compound; space group; method; remark; result; lab value
Ir8FeCr2; C2/m; r2SCAN meta-GGA; -; "magnitude of ms(Cr) with SOC 2.40 Bohr magnetons; magnitude of ms(Fe) with SOC 3.14 Bohr magnetons"; -
CoSc2Ge3; Cm; r2SCAN meta-GGA; -; "average Bader volume of Sc 11.5 Å^3; average Bader volume of Co 15.6 Å^3; average Bader volume of Ge 20.5 Å^3"; -
TlSbF6; R-3m; r2SCAN meta-GGA; -; "C11 39.5 GPa; C12 18.7 GPa; C13 10.0 GPa; C33 36.2 GPa; C44 3.8 GPa; C14 -0.3 GPa"; -
Zn8O14B3H3; R32; HSE06 hybrid DFT; -; "calculated min. direct gap 4.56 eV; calculated electronic band gap Eg with SOC included 4.42 eV"; -
SnRh2Ca2; Immm; r2SCAN meta-GGA; metallic, and in good metals electrons carry most of the heat; "K/μ 2.51; longitudinal sound velocity vL 4.48 km/s; transverse acoustic velocity 2.28 km/s; Debye sound velocity vD 2.56 km/s; Debye temp. 272 K; κ_min 0.64 W/(m·K)"; -
Sn2GaZn; P4/mmm; r2SCAN meta-GGA; -; "N_3d(EF) of Zn in states/(eV·Zn atom) 0.009; N_4s(EF) of Ga in states/(eV·Ga atom) 0.12; N_4p(EF) of Ga in states/(eV·Ga atom) 0.25; N_5s(EF) of Sn in states/(eV·Sn atom) 0.087; N_5p(EF) of Sn in states/(eV·Sn atom) 0.42"; -
LaAsO3; P2_1/m; r2SCAN meta-GGA; -; "hole effective mass at 23° from the a axis 0.68 m0; mh at 23° to the (001) plane normal 1.4 m0; effective hole mass parallel to b 9.6 m0"; -
Ru5Mg2SiP2; P4/mbm; r2SCAN meta-GGA; -; "shortest Ru–P distance 2.28 Å; shortest Ru–Si distance 2.55 Å; shortest Mg–P distance 2.68 Å"; -
ZnMg3Br8; R-3m; HSE06 hybrid DFT; -; calculated bandgap 4.53 eV; -
Al2IrLi; Fm-3m; r2SCAN meta-GGA; -; "ħω_p 7.32 eV; Fermi velocity vF (rms) 8.65 ×10⁵ m/s; product of resistivity and mean free path 8.37 ×10⁻¹⁶ Ω m²"; -
NiHf2N; Cmcm; r2SCAN meta-GGA; -; "absorptive part of the interband relative permittivity at 0.5 eV 68; absorptive part of the interband relative permittivity at 0.75 eV 39; absorptive part of the interband relative permittivity at 1 eV 26; absorptive part of the interband relative permittivity at 1.25 eV 22; absorptive part of the interband relative permittivity at 1.5 eV 17; absorptive part of the interband relative permittivity at 2 eV 17"; -
Au6PtMg2; C2/m; r2SCAN meta-GGA; metallic, and in good metals electrons carry most of the heat; "K/μ 3.89; longitudinal sound velocity vL 3.45 km/s; transverse acoustic velocity 1.51 km/s; Debye sound velocity vD 1.70 km/s; Debye temp. 197 K; κ_min 0.54 W/(m·K)"; -
A15 Fe; -; r2SCAN meta-GGA; -; "unscreened free-electron (Drude) plasma energy 5.55 eV; lowest plasmon energy ħω_pl 9.98 eV; solar absorptance of an opaque sample 38 %; VLT (10 nm film) 19 %; average interband ε₂ between 800 and 2500 nm 26"; Fe (Im-3m): plasma energy = 4.09 eV (Drude fit by eye to infrared optical constants)
La8NiAu2; C2/m; r2SCAN meta-GGA; -; DOS at the Fermi level 0.88 per eV per atom; -
Ga2Ca2BaGe2; Immm; r2SCAN meta-GGA; metallic, and in good metals electrons carry most of the heat; "K/μ 1.30; longitudinal sound velocity vL 4.68 km/s; transverse acoustic velocity 2.89 km/s; Debye sound velocity vD 3.19 km/s; Debye temp. 319 K; κ_min 0.66 W/(m·K)"; -
Ag2YLaSb4; P4mm; r2SCAN+rVV10; -; "average Bader volume of La 22.8 Å^3; average Bader volume of Y 16.7 Å^3; average Bader volume of Ag 20.2 Å^3; average Bader volume of Sb 30.7 Å^3"; -